First-principles data

NbVN2 in Imm2, +2.4% uniaxial strain along [001] / GGA-PBEsol (remark: doubtful) / resistivity ρ at 300 K 29 uOhm cm
cubic Hf3N4 in I-43d, +3% uniaxial strain along [110], other dimensions held / r²SCAN / energy relative to the unstrained structure 8.433 meV/atom / applied uniaxial stress (σ > 0 for tension) 7.168 GPa
YIn5Bi2O14 in C2/m / GGA-PBEsol / electron effective mass 0.16 m₀
KLa2FeO6 in R-3, No. 148 / r2SCAN+rVV10 / hole eff. mass (directional harmonic avg.) 1.781 m₀ / max. atomic spin moment ms 2.509 Bohr magnetons
ordered AlP0.4Sb0.6 in R3m, No. 160 / GGA-PBEsol / elastic stiffness coefficient c13 34.32 GPa / elastic stiffness coefficient c33 125.7 GPa / elastic stiffness coefficient c44 29.13 GPa / ν (Hill average) 0.273 / Vickers hardness HV from an empirical formula 5.063 GPa / speed of sound (longitudinal, polycrystalline) 5.411 km/s
CaLu2SnO6 in R3 / r2SCAN+D3(BJ) / computed Eg 4.0 eV
KAuSe2 in P4/mbm, No. 127, -3% biaxial strain in the (100) plane / r²SCAN (remark: without LO-TO splitting) / highest optical phonon frequency at Γ 233 cm-1; vs observed: unstrained KAuSe2 (P4/mbm): highest zone-centre phonon 231 cm⁻¹ (far-infrared absorption)
BaRh2GaAs in I4mm / GGA-PBEsol (remark: without LO-TO splitting) / highest optical phonon frequency at Γ 265 cm-1